First-principles data

1. spinel Ni2GeO4, at a pressure of 8 GPa: rigid-ion Morse (force field) V/N 9.8 Å³/atom
2. fcc Ca, ε_[111] = +3%, uniaxial: SCAN (ρλ)_ab 11.86 10⁻¹⁶ Ω m², ρλ along the c-axis 13.34 10⁻¹⁶ Ω m²
3. Pb4SnS4Se [R-3m, No. 166]: DFT (r2SCAN) frequency of the lowest Γ-point optical mode (negative values denote imaginary frequencies) -43.15 cm⁻¹
4. Sr2Pb3GeSb3As [Cm, No. 8]: HLE16 (remark: doubtful: the gap is so narrow that the bands may be inverted) hole conductivity effective mass (directional harmonic mean) 0.478 m_0
5. SnZrSSe3 [P3m1, No. 156]: DFT (LDA) (remark: doubtful: it includes the strain energy of another functional's geometry) ΔHf -0.87 eV atom⁻¹
6. Ti6N2O [P-31m]: DFT-PBEsol frequency of the lowest Γ-point optical mode (negative values denote imaginary frequencies) 188.6 cm⁻¹
7. Sc3HfCu2 [P4/mmm, No. 123]: DFT-PBEsol elastic constant C33 133.7 GPa, elastic constant C44 54.76 GPa, isotropically averaged Drude plasma energy 3.688 eV, free-carrier plasma energy in the ab plane 4.046 eV, bare c-axis plasma frequency ωp,c 2.840 eV, ρ0λ averaged over transport directions 12.67 10⁻¹⁶ Ω m²
8. β-Mg2Si, (110) plane strained biaxially by -1.5%: hybrid DFT (HSE06) V/N 20.7 Å³/atom; vs measured: unstrained Mg2Si (Fm-3m): volume 21.34 Å³/atom (diffraction)
9. Nb2SO3 [Pm]: rVV10 V/N 15.2 Å³/atom
10. Ca2Hf3O8 [C2/m, No. 12], +0.75% shear, axes [100] and [010]: DFT (r2SCAN) εs 14.5
11. Cd3Zn4S6Se [R3m]: DFT-PBEsol (remark: doubtful) εs 9.8
12. In2Al3P4Sb [R3m], +2% biaxial strain in the (11-20) plane: DFT-PBEsol theoretical minimum direct band gap 0.169 eV
13. As2SSe2 [R-3m], +1.5% biaxial strain in the (0001) plane: r2SCAN+D3(BJ) strain-induced change in total energy 4.258 meV atom⁻¹, direction-averaged in-plane stress σip (positive for tension) 2.023 GPa
14. Y3InN [Pm-3m], +0.75% biaxial strain in the (001) plane: DFT (r2SCAN) ρλ along the c-axis 23.54 10⁻¹⁶ Ω m², strain-induced change in total energy 1.623 meV atom⁻¹, direction-averaged in-plane stress σip (positive for tension) 1.507 GPa
15. Mg2ZnCdPt2O8 [Imm2, No. 44]: DFT (r2SCAN) εs 9.7
16. GeSi2 [I-4m2], +1.2% uniaxial strain along [001]: PBE0 theoretical minimum direct band gap 1.943 eV
17. CdHg3STe3 [R3m, No. 160]: PET-MAD-S 1.6 (machine-learned potential) (remark: without LO-TO splitting) top zone-centre optical mode 231 cm⁻¹
18. K2NiF4-type Sr2CrO4: LDA+U magnetic moment 0.29 μB/atom
19. Cu2InGaS4 [I-4, No. 82]: rVV10 (remark: doubtful: it includes the strain energy of another functional's geometry) ΔHf -0.62 eV atom⁻¹
20. Mg2ZnN2 [I4/mmm], -2% uniaxial strain along [100]: PET-OMAD-S (machine-learned potential) V/N 11.7 Å³/atom
21. VZn2Al [P4/mmm, No. 123]: OFR2 ΔHf -0.18 eV atom⁻¹
22. GeSeS [P2/m, No. 10]: HSE06+D3(BJ) theoretical band gap 0.58 eV
23. Hf2GaN [R-3m, No. 166]: r2SCAN+D3(BJ)-ATM ΔHf -1.19 eV atom⁻¹
24. AlClBrI [P21/m, No. 11]: r2SCAN+D3(BJ) theoretical band gap 3.92 eV